Compound & Symmetry & System & Theory & Remark & Result & measured \\
\hline
As1 Ge1 Hg1 P1 Sn1 & Pm, no. 6 & - & HSE06 & - & volume 25 Å^3/atom & - \\
C2 Co1 Ta4 & Cmcm, no. 63 & - & r2SCAN & - & magnetization M 0.0 μB per atom & - \\
As1 Cs1 S4 Sb1 & P$\bar{1}$, no. 2 & - & r2SCAN & - & clamped-ion dielectric permittivity ε(∞) 6.56 & - \\
Ni5Si3 & P63/mcm & - & r²SCAN with the coupling to phonons & - & r2SCAN electronic specific heat coefficient γ, including any spin-orbit correction 9.07 mJ/(mol K²) & - \\
O4 Pb1 Tl2 & Pnma, no. 62 & - & r2SCAN & - & density 10.85 g/cc; cohesive energy of the solid 3.50 eV/atom & - \\
Ni5 Pd4 & I4/mmm, no. 139 & - & r2SCAN & - & volume 13 Å^3/atom & - \\
In1 O3 Sc1 & P6$_3$cm, no. 185 & - & r2SCAN & - & κ$_{lat}$ along the a axis at room temperature from the phonon Boltzmann equation in r2SCAN 2.30 W/m·K; κ$_{ph}$(300 K) parallel to b from the Peierls–Boltzmann equation at the r²SCAN level 2.30 W/m·K; c-axis lattice thermal conductivity at room temperature from the Boltzmann transport equation with r2SCAN 3.61 W/m·K; thermal-conductivity-weighted median phonon mean free path at room temperature from r2SCAN BTE calculations 21.2 nm; isotopically pure average lattice thermal conductivity at room temperature (r2SCAN, BTE) 2.73 W/m·K; four-phonon scattering fraction for heat-carrying modes at room temperature from the Boltzmann transport equation with r2SCAN 9.7 % & - \\
Cu2 Ga2 Se3 Te1 & C2, no. 5 & - & HSE06 & - & E$_{form}$ -0.6 eV/atom & - \\
B1 Ga7 N8 & Cm, no. 8 & - & r2SCAN & - & hydrostatic piezoelectric strain constant 0.1 pC/N; maximum shear-mode piezoelectric charge coefficient 3.2 pC/N; k²_max (thickness-shear mode) 1.6 % & - \\
(0001) In2 Mg2 S4 Te1 surface & P$\bar{3}$m1, no. 164 & - & r²SCAN+rVV10 & - & E$_{vac}$ − E$_F$ 4.2 eV & - \\
MnGa4 & Im-3m & - & r2SCAN & - & largest atomic magnetic moment 1.93 μB; saturation magnetization 0.00 T; spin polarization ratio at the Fermi energy (absolute value) 0.00 %; energetic preference for ferromagnetism over the lowest-lying alternative ordering -148 meV per magnetic atom & ordered moment 0.8 μB (cubic PtHg4 type, for Mn, 1.5 K, neutron powder diffraction) \\
(22$\bar{1}$) As2 B1 K1 O8 Sr1 surface & Cc, no. 9 & - & r2SCAN & may be polar & surface energy per unit area 0.7 J m⁻² & - \\
Hg1 S2 Zn1 & P$\bar{4}$m2, no. 115 & - & r²SCAN+rVV10 & - & κ$_{lat}$ along the a axis at room temperature from the phonon Boltzmann equation in r2SCAN 2.76 W/m·K; κ$_{ph}$(300 K) parallel to b from the Peierls–Boltzmann equation at the r²SCAN level 2.76 W/m·K; c-axis lattice thermal conductivity at room temperature from the Boltzmann transport equation with r2SCAN 1.14 W/m·K; thermal-conductivity-weighted median phonon mean free path at room temperature from r2SCAN BTE calculations 9.7 nm; isotopically pure average lattice thermal conductivity at room temperature (r2SCAN, BTE) 2.26 W/m·K; four-phonon scattering fraction for heat-carrying modes at room temperature from the Boltzmann transport equation with r2SCAN 33.0 % & - \\
Al7 Ga1 O12 & R$\bar{3}$, no. 148 & - & r²SCAN+rVV10 & - & shear modulus 157 GPa; Young's modulus E 391 GPa & - \\
(112) Bi1 Ca2 Pd2 surface & Immm, no. 71 & - & r2SCAN & - & E$_{vac}$ − E$_F$ 3.5 eV & - \\
Al2 Ca1 Se4 & Cccm, no. 66 & - & AMSET (on r²SCAN's bands) & - & photodiode electron mobility μ$_n$ 34.1 cm2/V·s; μ$_p$ in the photodiode 14.9 cm2/V·s & - \\
Al2 S2 Te1 & I4$_1$md, no. 109 & - & Boltzmann equation in r²SCAN+rVV10 & - & proportion of κ$_L$ due to wave-like phonon tunnelling at room temperature (Boltzmann equation, r2SCAN) 1.86 %; anisotropy factor κ$_{lat}$(max)/κ$_{lat}$(min) at room temperature from the BTE with the r2SCAN meta-GGA 1.08; minimum over directions of the lattice thermal conductivity κ$_l$ at room temperature from r2SCAN Boltzmann transport 5.25 W/m·K; r2SCAN BTE mode-averaged phonon linewidth normalized by frequency at room temperature 0.94 %; average lattice thermal conductivity at room temperature from the Boltzmann transport equation with r2SCAN 5.38 W/m·K & - \\
Sr2ZnN2 & I4/mmm & - & r2SCAN & - & magnetization M 0.0 μB per atom & - \\
Cr1 Na1 O8 W2 & P2/c, no. 13 & - & r²SCAN+U & - & E$_{form}$ -2.3 eV/atom & - \\
(210) B20 CoSi surface & - & NM calculation & r2SCAN & - & E$_{vac}$ − E$_F$ 4.9 eV & CoSi (P213): work function 4.87 eV (polycrystal) \\
MgTi4N2 & Cmcm & (001) surface & r2SCAN & - & surface energy per unit area 1.5 J m⁻² & - \\
B1 Ho2 Rh6 & Fm$\bar{3}$m, no. 225 & - & r2SCAN & - & shear modulus 89 GPa; Young's modulus E 233 GPa & - \\
CuBe2GaTe4 & I-4 & temperature: 600, bands: hse06, carriers: holes, doping: 19 & strained cells' levels (r²SCAN, without spin-orbit coupling) & - & valence-band deformation potential 1.4 eV & - \\
ZnGaAsTe & R3m & - & HSE06+D3 & - & E$_{form}$ -0.4 eV/atom & - \\